Computed values

We ran r2SCAN on the (331) facet of intermetallic Pt7Ga (space group Fm-3m, cubic) and found that its γ_surf is 1.75 J/m2. We ran HSE06 on intermetallic K4CdBi2 (space group R-3m, rhombohedral) and found that its calculated direct gap Eg^dir is 0.91 eV and its calculated band gap with SOC is 0.43 eV. We ran r²SCAN+D4 on Si3C2S2 (space group P42/nmc) and found that its net magnetization is 0.00 μB per atom. When chromium boride (Cr2B5) (space group P-3m1, trigonal) is calculated with r2SCAN (remark: the magnetic order is undecided), the net magnetization is 0.00 μB per atom. When bismuth cobalt selenide (BiCoSe) (space group P2_13, cubic) is calculated with r²SCAN+rVV10, the bulk modulus is 106 GPa. We ran r2SCAN on the (01-12) facet of intermetallic CaLa3Rh8 (space group R3m, rhombohedral) and found that its γ_surf is 1.54 J/m2. When potassium tantalum oxide (KTaO2) (space group P6_3/mmc, hexagonal) is calculated with r2SCAN, the heat of formation is -2.30 eV atom⁻¹. When Si2P2S (space group Imm2, orthorhombic) is calculated with r2SCAN, the heat of formation is -0.33 eV atom⁻¹. When BiCuTe2 (space group Pnma) is calculated with r²SCAN+rVV10, the V/N is 29.7 A^3/atom. When intermetallic Sc2MoTc3 (space group P6_3/mmc, hexagonal) is calculated with r2SCAN, the bulk modulus is 192 GPa. When bismuth niobium oxide (BiNbO4) (space group C2/c, monoclinic) is calculated with HSE06, the calculated Eg is 3.66 eV. As measured, BiNbO4 (phase not stated) has a band gap of 3.5 eV. We ran PBEsol on the (0001) surface of La2MgSi2S2 (space group R-3m) and found that its γ_surf is 0.86 J/m2. When SmAu2Sn (space group Fm-3m) is calculated with r2SCAN (remark: 4f levels left out), the calculated Eg is 0.00 eV. When LiNi4Be3 (space group Im-3m) (spin-orbit: if heavy) is calculated with phonons alone in r²SCAN, at 300 K, the intrinsic (phonon-limited) resistivity ρ at 300 K is 4.30 micro-ohm cm and the electron mean free path λ at 300 K (r2SCAN, with any SOC correction) is 33.4 nm. When Bi2OSe2 (space group P4/nmm) is calculated with optB86b-vdW, the heat of formation is -0.70 eV atom⁻¹. We ran the Bethe-Salpeter equation for an X-ray absorption spectrum (on r²SCAN's bands) on OF (space group C2/c) and found that its BSE-calculated cross-section σ at the first peak of the fluorine K-edge NEXAFS spectrum is 4.19 Mb. We ran r2SCAN on delta-AuSn (space group P6_3/mmc, hexagonal) and found that its V/N is 23.0 A^3/atom. Experimentally, AuSn (P63/mmc) has a volume of 22.35 Å³/atom (diffraction). When lanthanum scandium copper antimonide (La2ScCu3Sb4) (space group I-42d, tetragonal) is calculated with r2SCAN, the density is 7.25 g cm⁻³, the decomposition energy (negative if stable) is 55 meV per atom and the cohesive energy per atom is 4.19 eV atom⁻¹. When Cs4Ba3Bi(CO3)4SeF3 (space group Pm, monoclinic) is calculated with rev-vdW-DF2, the net magnetization is 0.00 μB per atom. When the (100) surface of CoZnIn2 (space group P42/mnm) (no spin) is calculated with r2SCAN, the electron work function is 4.15 eV. When rubidium magnesium chloride (Rb2MgCl4) (space group Pnma, orthorhombic) is calculated with r2SCAN, the modulus of elasticity in shear is 4 GPa and the E is 10 GPa. When vanadium nickel silicide (V6NiSi) (space group Pm-3, cubic) is calculated with r2SCAN, the density is 6.40 g cm⁻³, the decomposition energy (negative if stable) is 26 meV per atom and the total DOS at the Fermi energy is 1.12 per eV per atom. We ran an independent-particle absorption spectrum (r²SCAN+rVV10, shifted to HSE06's gap) on indium sulfide (InS) (space group P-3m1, trigonal) and found that its calculated optical absorption edge minus bandgap is 0.08 eV, its birefringence at 589 nm is 0.219 and its refractive index at 589 nm is 2.78. We ran r2SCAN on magnesium tin oxide (Mg6SnO3) (space group P-3m1, trigonal) and found that its V/N is 14.5 A^3/atom. When Zr2Mo3Ge4 (space group P21/c) is calculated with r2SCAN, the heat of formation is -0.49 eV atom⁻¹. When platinum sulfide (PtS2) (space group Fd-3m, cubic) (temperature: 300) is calculated with r2SCAN, the largest principal value of the r2SCAN BTE lattice thermal conductivity tensor at 300 K is 41.51 W m-1 K-1, the isotope-pure κph at T = 300 K, averaged over directions (BTE, r2SCAN) is 42.33 W m-1 K-1, the r2SCAN BTE 4ph share of heat-carrying phonon scattering at T = 300 K is 4.4 %, the Λ50 at 300 K (phonon BTE, r2SCAN) is 357.6 nm, the κL along a at 300 K (BTE, r2SCAN) is 41.51 W m-1 K-1 and the κph(300 K) parallel to b from the Peierls–Boltzmann equation at the r²SCAN level is 41.51 W m-1 K-1. As measured, PtS2 (P-3m1) has a thermal conductivity of 85.6 W/(m K) (film, 4 nm, in the basal plane, 295 K, optothermal Raman). When the (10-17) facet of intermetallic Fe4CoNi2 (space group R-3m, rhombohedral) is calculated with r2SCAN, the electron work function is 4.83 eV. We ran r2SCAN on ScCoB4 (space group Cmmm) and found that its modulus of elasticity in shear is 189 GPa and its E is 448 GPa. When magnesium chromium vanadium fluoride (MgCrVF6) (space group Pmn2_1, orthorhombic) is calculated with r2SCAN, the modulus of elasticity in shear is 27 GPa and the E is 72 GPa. We ran PBEsol on titanium selenide (Ti3Se) (space group I-4, tetragonal) and found that its heat of formation is -0.71 eV atom⁻¹. When 2H ε-GaSe is calculated with r²SCAN with independent particles and HSE06's gap, the spread in the absorption edge across light polarizations is 1.24 eV, the high-frequency dielectric constant ε∞ in the independent-particle approximation is 7.38, the photovoltaic efficiency limit for an absorber thickness of 500 nm is 19.7 % and the α(589 nm) is 1.18 per μm. Measurements on GaSe (P-6m2) find an electronic permittivity of 7.45 (in the basal plane, infrared channel spectra). When cesium potassium bromide (CsK7Br2) (space group R-3m, rhombohedral) is calculated with r2SCAN, the resistivity ρ at 300 K is 10.2 micro-ohm cm.